LDA predicts that monoclinic NbHfN2 (Cm) has a density of electronic states g(E) within roughly 0.4 eV on either side of the Fermi level of 0.336 states/eV per atom.
GGA-PBEsol predicts that orthorhombic AlMg (Imma) has a density of electronic states g(E) within roughly 0.4 eV on either side of the Fermi level of 0.420 states/eV per atom and an energy relative to the R-3m ordering of -16.90 meV/atom.
rev-vdW-DF2 gives monoclinic ordered GeS0.5Se0.25Te0.25 (Pm) (under biaxial strain of -1% in the (001) plane) a volume of 23.1 Å³ per atom.
r2SCAN+rVV10 predicts that monoclinic ScMg4RbAs4 (P2/m) has a calculated bandgap of 0.74 eV.
SevenNet-l3i5 (machine-learned potential) predicts that tetragonal ordered In0.2Ga0.8As (I-4m2) has a volume of 24.9 Å³ per atom.
r²SCAN predicts that monoclinic W2GaCuO8 (P2) (-1.2% strain applied along the [001] axis) has a volume of 10.6 Å³ per atom.
MACE-MPA-0 (machine-learned potential) gives tetragonal InNi6As (P4/mmm) (under biaxial strain of +2.4% in the (100) plane) a volume of 12.5 Å³ per atom.
In the lab, unstrained FeTiO3 (R-3) shows a volume of 10.53 Å³/atom (diffraction). PET-OMat-S (machine-learned potential) predicts that lithium niobate-type FeTiO3 (under biaxial strain of +0.75% in the (0001) plane) has a volume of 11.0 Å³ per atom.